crystal & space group & case & functional & result & observed \\
\hline
CdZnS$_2$ & P3m1 & -3% (11-20) biaxial strain & DFT (PBEsol) & lattice constant a 3.885 Å; lattice constant c 6.336 Å; density 4.705 g/cm³; mean distance to the nearest neighbour 2.346 Å; shortest distance from Cd to its first shell of neighbours 2.465 Å; longest distance from Cd to its first shell of neighbours 2.483 Å & - \\
PtPdNi$_2$Si$_4$ & Pm & +0.8% (001) biaxial strain & DFT (PBEsol) & lattice constant a 5.399 Å; lattice constant b 3.464 Å; lattice constant c 5.758 Å; density 8.192 g/cm³; mean distance to the nearest neighbour 2.343 Å; shortest distance from Ni to its first shell of neighbours 2.338 Å & - \\
hexagonal FeGe & P6/mmm & spins alternating (0001) planes & DFT (PBE) & lattice constant a 4.962 Å; lattice constant c 4.054 Å; density 7.404 g/cm³; mean distance to the nearest neighbour 2.481 Å & FeGe (B35 (CoSn-type) kagome, above CDW transition, P6/mmm): a = 4.983, c = 4.049 Å (single crystal, 150 K, synchrotron single-crystal XRD) \\
SnSiGe$_2$ & R3m & - & DFT (r2SCAN) & lattice constant a 4.122 Å; lattice constant c 20.29 Å; density 4.872 g/cm³; mean distance to the nearest neighbour 2.461 Å & - \\
Mg$_6$CdZnO$_8$ & P4/mmm & - & DFT (PBEsol) & lattice constant a 4.325 Å; lattice constant c 8.581 Å; density 4.673 g/cm³; mean distance to the nearest neighbour 2.103 Å; shortest distance from O to its first shell of neighbours 2.016 Å; longest distance from O to its first shell of neighbours 2.275 Å & - \\
Ni$_4$SiGe$_3$ & Pm & - & DFT (r2SCAN) & lattice constant a 5.287 Å; lattice constant b 3.396 Å; lattice constant c 5.764 Å; density 7.713 g/cm³; mean distance to the nearest neighbour 2.310 Å; β of the conventional cell 90.02 ° & - \\
In$_2$Al$_2$PSb$_3$ & Pmm2 & - & DFT (PBE) & lattice constant a 4.390 Å; lattice constant b 8.876 Å; lattice constant c 6.247 Å; density 4.637 g/cm³; mean distance to the nearest neighbour 2.619 Å & - \\
CoCu3Al3 & Imm2 & - & DFT (PBEsol) & lattice constant a 2.778 Å; lattice constant b 3.421 Å; lattice constant c 18.21 Å; density 6.344 g/cm³; mean distance to the nearest neighbour 2.475 Å; shortest distance from Co to its first shell of neighbours 2.414 Å & - \\
Na$_2$MnGeS$_4$ & I-42m & - & DFT (PBEsol) & lattice constant a 7.126 Å; lattice constant c 6.212 Å; density 3.178 g/cm³; mean distance to the nearest neighbour 2.453 Å; shortest distance from S to its first shell of neighbours 2.242 Å; longest distance from S to its first shell of neighbours 2.422 Å & - \\
stage-1 RbC$_8$ & - & at 4 GPa & DFT (r2SCAN) & lattice constant a 4.931 Å; lattice constant b 8.541 Å; lattice constant c 21.34 Å; density 2.683 g/cm³; mean distance to the nearest neighbour 1.598 Å; shortest distance from Rb to its first shell of neighbours 3.024 Å & RbC8 (Fddd): a = 4.926, b = 8.532, c = 22.471 Å (X-ray diffraction, on the paper's own axes) \\
Ca2NiMoO6 & Fm-3m & - & PBE+U & lattice constant a 7.823 Å & - \\
CsSnClI$_2$ & Pmmm & - & DFT (PBEsol) & lattice constant a 4.515 Å; lattice constant b 5.433 Å; lattice constant c 8.282 Å; density 4.421 g/cm³; mean distance to the nearest neighbour 3.160 Å; shortest distance from Sn to its first shell of neighbours 2.717 Å & - \\
Tl$_2$Ba$_2$CuO$_6$ & I4/mmm & - & DFT (PBE) & lattice constant a 3.907 Å; lattice constant c 23.85 Å; density 7.690 g/cm³; mean distance to the nearest neighbour 2.144 Å; shortest distance from Cu to its first shell of neighbours 1.954 Å; longest distance from Cu to its first shell of neighbours 1.954 Å & a = 3.9 Å (pseudo-tetragonal cell), density 8.06 g/cm³ \\
TaNbS$_5$ & Imma & at 2 GPa & DFT (PBE) & lattice constant a 4.808 Å; lattice constant b 9.437 Å; lattice constant c 14.96 Å; density 4.247 g/cm³; mean distance to the nearest neighbour 2.333 Å; shortest distance from Ta to its first shell of neighbours 2.217 Å & - \\
Pt$_3$NiSi$_4$ & Pm & - & DFT (PBE) & lattice constant a 5.502 Å; lattice constant b 3.572 Å; lattice constant c 5.942 Å; density 10.75 g/cm³; mean distance to the nearest neighbour 2.390 Å; β of the conventional cell 90.20 ° & - \\
Li$_2$AuSn & F-43m & - & DFT (r2SCAN) & lattice constant a 6.475 Å; density 8.063 g/cm³; mean distance to the nearest neighbour 2.804 Å & a = 6.438 Å (diffraction) \\
Ti$_3$MoSi$_2$C$_6$ & C2 & +1% (001) biaxial strain & DFT (r2SCAN) & lattice constant a 10.35 Å; lattice constant b 4.622 Å; lattice constant c 6.495 Å; density 4.157 g/cm³; mean distance to the nearest neighbour 1.948 Å; shortest distance from Mo to its first shell of neighbours 1.993 Å & - \\
GaB$_2$N$_3$ & P3m1 & - & DFT (r2SCAN) & lattice constant a 2.767 Å; lattice constant c 13.88 Å; density 4.812 g/cm³; mean distance to the nearest neighbour 1.620 Å & - \\
TiSi & Cmmm & +1% uniaxial strain along [100] & DFT (PBE) & lattice constant a 3.694 Å; lattice constant b 4.158 Å; lattice constant c 3.806 Å; density 4.315 g/cm³; mean distance to the nearest neighbour 2.652 Å; shortest distance from Ti to its first shell of neighbours 2.652 Å & unstrained TiSi (orthorhombic, Pnma): density 4.24 g/cm³ \\
ScCo$_4$Si & P-6m2 & - & DFT (PBE) & lattice constant a 4.888 Å; lattice constant c 3.780 Å; density 6.555 g/cm³; mean distance to the nearest neighbour 2.436 Å; shortest distance from Co to its first shell of neighbours 2.359 Å; longest distance from Co to its first shell of neighbours 2.444 Å & - \\
Pd$_2$Ni$_6$Ge$_7$Si & Pm & +1% (001) biaxial strain & DFT (r2SCAN) & lattice constant a 5.492 Å; lattice constant b 3.483 Å; lattice constant c 11.68 Å; density 8.184 g/cm³; mean distance to the nearest neighbour 2.356 Å; shortest distance from Ni to its first shell of neighbours 2.236 Å & - \\
MoC & P63/mmc & at 10 GPa & DFT (PBE) & lattice constant a 2.884 Å; lattice constant c 5.678 Å; density 8.766 g/cm³; mean distance to the nearest neighbour 2.188 Å; shortest distance from Mo to another atom 2.188 Å & MoC (hexagonal close-packed) at ambient pressure: density 8.88 g/cm³ (theoretical density) \\
Al$_8$C$_3$N$_4$ & R-3m & at 2.5 GPa & DFT (PBEsol) & lattice constant a 3.201 Å; lattice constant c 55.22 Å; density 3.129 g/cm³; mean distance to the nearest neighbour 1.881 Å; shortest distance from N to its first shell of neighbours 1.837 Å; longest distance from N to its first shell of neighbours 1.967 Å & Al8C3N4 (R-3m) at ambient pressure: a = 3.211, c = 55.07 Å (diffraction), density 3.05 g/cm³ \\
W$_2$MoSi$_6$ & C222 & +1.6% (100) biaxial strain & DFT (PBE) & lattice constant a 4.580 Å; lattice constant b 8.133 Å; lattice constant c 6.744 Å; density 8.358 g/cm³; mean distance to the nearest neighbour 2.603 Å; shortest distance from Mo to its first shell of neighbours 2.611 Å & - \\
Co$_7$Zn$_5$BC$_2$ & Pmma & - & DFT (PBE) & lattice constant a 10.40 Å; lattice constant b 2.647 Å; lattice constant c 11.36 Å & - \\
BaSb$_2$ & P2$_1$/m & +1.5% (001) biaxial strain & DFT (r2SCAN) & lattice constant a 5.296 Å; lattice constant b 4.477 Å; lattice constant c 9.461 Å; density 5.751 g/cm³; mean distance to the nearest neighbour 3.133 Å; shortest distance from Sb to its first shell of neighbours 2.913 Å & - \\
Ta$_2$Si$_3$C$_5$ & P3m1 & uniaxially strained by -0.75% along [0001] & DFT (PBE) & lattice constant a 3.204 Å; lattice constant c 13.46 Å; density 7.025 g/cm³; mean distance to the nearest neighbour 1.953 Å; shortest distance from Ta to its first shell of neighbours 2.033 Å; longest distance from Ta to its first shell of neighbours 2.159 Å & - \\
Ba4ScSbTa2O12 & P4/mmm & under uniaxial strain of -2% in the [110] direction & DFT (PBEsol) & lattice constant a 5.792 Å; lattice constant c 8.415 Å; density 7.473 g/cm³; mean distance to the nearest neighbour 2.167 Å; shortest distance from Sc to its first shell of neighbours 1.970 Å; longest distance from Sc to its first shell of neighbours 2.241 Å & - \\
VNbO$_2$F$_3$ & P-1 & - & PBE+U & lattice constant a 5.024 Å; lattice constant b 5.663 Å; lattice constant c 6.922 Å & - \\
PbAl2ZrO6 & I-42m & at 10 GPa & DFT (r2SCAN) & lattice constant a 5.135 Å; lattice constant c 7.505 Å; density 7.525 g/cm³; mean distance to the nearest neighbour 1.969 Å; shortest distance from Zr to its first shell of neighbours 2.118 Å; longest distance from Zr to its first shell of neighbours 2.118 Å & - \\
GeCSi$_2$O$_8$ & P3 & - & DFT (PBE) & lattice constant a 4.811 Å; lattice constant c 8.429 Å; density 2.642 g/cm³; mean distance to the nearest neighbour 1.532 Å & - \\
TaNbP$_2$ & Imm2 & - & DFT (PBE) & lattice constant a 3.334 Å; lattice constant b 3.348 Å; lattice constant c 11.43 Å; density 8.743 g/cm³; mean distance to the nearest neighbour 2.537 Å; shortest distance from P to its first shell of neighbours 2.536 Å & - \\